DFT results

formula; space group; case; experiment; theory; remark; result
GaMo4Te4Se4; F-43m; -; volume = 23.03 Å³/atom (diffraction); r2SCAN; -; volume 23.8 Å³ per atom
Mg2CdZnSe4; Pmn21; neutral Zn vacancy; -; r2SCAN; -; change of the net moment by a vacancy 0.00 μB
Sn2TaNb(PO4)6; R3; -; -; r2SCANh; -; energy of formation -2.48 eV per atom
NiCd; Fd-3m; -; -; r2SCAN; -; "shear modulus 42 GPa; Young's modulus 112 GPa"
Ti6HgTl; Pm-3; -; -; r2SCAN; -; theoretical band gap 0.00 eV
CrB-type NbB; -; -; -; derived from r2SCAN, and from the RPA on the lowest face (on RPBE's orbitals, with r2SCAN's relaxation); -; ratio of shear modulus times atomic spacing to surface energy by the RPA 13.7
V2Mg3O8; Cmce, no. 64; -; optical gap = 3.85 eV (fundamental absorption boundary, optical absorption), density = 3.473 g/cm³ (orthorhombic, calculated from unit cell, X-ray); HSE06; -; "theoretical least direct gap 5.11 eV; density 3.51 g/cm³; energy above competing phases -21 meV/atom"
FeCu4Ge2S7; C2, no. 5; -; density = 4.35 g/cm³ (monoclinic, X-ray density); r2SCAN; -; "density 4.40 g/cm³; energy above competing phases 0 meV/atom; cohesive energy 3.93 eV/atom"
CaPd4Si2; P42/mnm; (211) surface; -; RPBE; -; "adsorption energy of H by RPBE -0.21 eV; adsorption energy of O by RPBE -1.06 eV; adsorption energy of H less that of O by RPBE 0.85 eV"
Er2SrO4; Pnma, no. 62; -; -; G₀W₀@r2SCAN; 4f levels left out; theoretical band gap by G0W0 6.17 eV
AlSc4N3; P63/mmc, no. 194; -; -; r2SCAN, Reuss's bound at 300 K; -; Reuss bulk modulus at 300 K by r2SCAN 140.5 GPa
La2MgO2Se2; P-4m2; -; -; HSE06; -; volume 21.8 Å³ per atom